Computed values

HSE06@PBE run on CdHfO3 (cadmium hafnate) (C2/m) finished: computed energy gap = 4.1 eV
DFT-LDA run on ZrO2 (zirconium dioxide) (P42/nmc), -3% biaxial strain in the (100) plane finished: computed energy gap = 3.7 eV; vs experiment: unstrained ZrO2 (tetragonal, P42/nmc): band gap = 5.8 eV
GGA-PBEsol run on Hg5Zn3S7Se (P3m1), -1% biaxial strain in the (11-20) plane finished: computed energy gap = 0.0 eV
HSE06@PBE run on In2Al2GaN5 (C2) finished: computed energy gap = 2.6 eV
DFT-LDA run on LiF (lithium fluoride) (Pm-3m), at 6 GPa finished: computed energy gap = 8.3 eV; vs experiment: LiF (Fm-3m) at ambient pressure: band gap = 14.2 eV
GGA-PBE run on GaPb3 intermetallic (P63/mmc), +3% biaxial strain in the (0001) plane finished: computed energy gap = 0.0 eV
PBE0@PBE run on BaSiO3 (barium metasilicate) (Amm2), +2% biaxial strain in the (001) plane, other dimensions held finished: computed energy gap = 5.3 eV
HSE06@PBE run on GaAl2N3 (Pm) finished: computed energy gap = 4.3 eV; vs experiment: GaAl2N3 (alloy, P63mc): band gap = 4.87 eV (film, optical transmittance and reflectance)
GGA-PBE run on CdSnO2, sheet finished: computed energy gap = 1.7 eV
HSE06@PBE run on Ca2H3PO6 (P-62m) finished: computed energy gap = 3.4 eV
BLYP run on Ru2Co2NiSi10 (ruthenium cobalt nickel silicide) (Cm), +3% biaxial strain in the (001) plane, other dimensions held finished: computed energy gap = 0.0 eV
r2SCAN+rVV10 run on NaMoC3 (sodium molybdenum carbide) (Pm-3m), on the lattice of NaMoO3 finished: computed energy gap = 0.0 eV
GW (G₀W₀@PBE) run on ordered In0.5Sc0.5N (P3m1) finished: computed energy gap = 2.0 eV
GGA-PBEsol run on Lu2Sn2O7 (lutetium stannate) (Fd-3m) finished: computed energy gap = 2.7 eV
GGA-PBE run on MoSSe, freestanding sheet, +3.6% uniaxial strain along a shortest lattice vector finished: computed energy gap = 1.3 eV
r2SCANh run on tolbachite (cupric chloride) (C2/m) finished: computed energy gap = 1.9 eV